- ordered LiCl$_{0.8}$Br$_{0.2}$ (Immm, No. 71): PBEsol calculated widest gap near the Fermi level 5.488 eV, calculated gap between filled and empty levels 5.488 eV
- rutile VO$_{2}$ (P4$_{2}$/mnm, No. 136), (100)-oriented surface, 6.9 Å thick film: MACE-MPA-0 (machine-learned potential) surface energy 0.8 J/m2
- wurtzite InAs: PET-OMAD-S (machine-learned potential) energy of formation -0.2 eV/atom; vs experiment: InAs (ZnS type, F-43m): formation enthalpy = -57.7 kJ/mol (298 K)
- BaSr$_{2}$P$_{2}$O$_{8}$ (R$\bar{3}$m, No. 166), $\mathrm{V_{Sr}}^{×}$, 26-atom supercell, elemental reference states: WC (remark: doubtful: it includes the strain energy of another functional's geometry) defect formation energy 10.0 eV
- ordered Ga$_{0.5}$Al$_{0.5}$Sb (R3m, No. 160), (11$\bar{2}$0)-oriented surface, 6.6 Å thick film: PBE+D3(BJ) electron affinity 4.7 eV
- BaScO2I (Cmcm), neutral I vacancy, 30-atom cell, from the pure elements: PBEsol defect formation energy 3.4 eV
- K$_{2}$S (Fm$\bar{3}$m, No. 225), (111)-oriented surface, 17.0 Å thick film: LDA calculated smallest direct gap 2.126 eV
- δ1-MoN, (11$\bar{2}$0)-oriented surface, 5.7 Å thick film: MACE-MPA-0 (machine-learned potential) surface energy 2.0 J/m2
- ordered W$_{0.5}$Mo$_{0.5}$Se$_{0.5}$Te$_{1.5}$ (P2$_{1}$/m, No. 11), sheet, 2 monolayers: optB88-vdW electron affinity 4.1 eV
- Ba5CaN2Sb2 (I4/mmm): MACE-MPA-0+D3(BJ) (machine-learned potential) volume 31 Å³/atom
- PbSeO$_{3}$ (P2$_{1}$/m, No. 11), sheet, 1L: SevenNet-0 (machine-learned potential) (remark: doubtful: it includes the strain energy of another functional's geometry) energy of formation -1.0 eV/atom
- GeSb$_{2}$Se$_{4}$ (R3m, No. 160), sheet, 1L: rev-vdW-DF2 (remark: doubtful) electron affinity 5.8 eV
- Fe6AlAsN2 (I-42m), neutral Al-on-Fe antisite (13-fold site), 40-atom cell: PBE largest shift of a host atom 0.159 Å
- Ga$_{2}$AlN$_{3}$ (Cmc2$_{1}$, No. 36), $\mathrm{Al_{Ga}}^{×}$ (site 2 of 2), 24-atom supercell, elemental reference states: LDA (remark: doubtful: it includes the strain energy of another functional's geometry) defect formation energy -1.9 eV
- IrSi, (100) film, ca. 8 Å thick, outermost silicon exchanged for copper: PBE density of states within about 0.2 eV of the Fermi level 0.644 states/eV per atom
- HfMoN$_{2}$ (P3m1, No. 156), $\mathrm{V_{Hf}}^{×}$, simulation box of 36 atoms: PBE density of states within about 0.4 eV of the Fermi level 0.504 states/eV per atom
- TaWS$_{2}$Se$_{2}$ (P$\bar{6}$m2, No. 187): PBE+D3(BJ) energy of formation -0.8 eV/atom
- ZrOS (P3m1): HSE06@PBE calculated band gap 2.9 eV
- ordered MoS$_{1.5}$Te$_{0.5}$ (Cm, No. 8): PBE+D3(BJ) (remark: doubtful) mean electron mass 0.56 m_e
- MgTe (F-43m): PBE+D3 calculated smallest direct gap 1.873 eV; vs experiment: band gap = 3.6 eV
- CaMgNi$_{4}$ (F$\bar{4}$3m, No. 216): PBEsol density of states within about 0.4 eV of the Fermi level 0.908 states/eV per atom
- ordered InAl$_{0.5}$Ga$_{0.5}$ZnO$_{4}$ (R3m, No. 160): LDA+U volume 11 Å³/atom
- L12 AgAu3 (Pm-3m), Pd substituting for Ag, 1 in 8: PET-OMat-S (machine-learned potential) substitution energy -0.1 eV
- WTiSe4 (Pmma): PBE+rVV10L density of states within about 0.4 eV of the Fermi level 0.541 states/eV per atom
- ZnCl$_{2}$ (R$\bar{3}$m, No. 166), sheet, 4 monolayers: RPBE+D3+U electron affinity 3.0 eV
- Ge$_{3}$C (P3m1, No. 156): PBEsol volume 17 Å³/atom
- AlBN2 (P-4m2): PBEsol lattice constant a 2.796 Å, lattice constant c 4.126 Å
- CaGa (Cmcm, No. 63), (100)-oriented surface, 7.9 Å thick film: PBEsol density of states within about 0.2 eV of the Fermi level 0.580 states/eV per atom
- CuSnO$_{2}$ (P4mm, No. 99), sheet, 4 monolayers: LDA+U (remark: doubtful) density of states within about 0.2 eV of the Fermi level 0.362 states/eV per atom
- 1T-NiTe$_{2}$ (P$\bar{3}$m1, No. 164), $\mathrm{Ni_{i}}^{×}$, simulation box of 27 atoms: revPBE density of states within about 0.4 eV of the Fermi level 0.560 states/eV per atom
- TaWTe$_{4}$ (Cm, No. 8), sheet, 1L: PBE+D3(BJ) calculated band gap 0.0 eV
- ordered HfSn$_{0.5}$Ge$_{0.5}$O$_{4}$ (Immm, No. 71): PBE longitudinal speed of sound in a polycrystal 6.467 km/s, transverse speed of sound in a polycrystal 3.553 km/s, elastic Debye temperature 515.6 K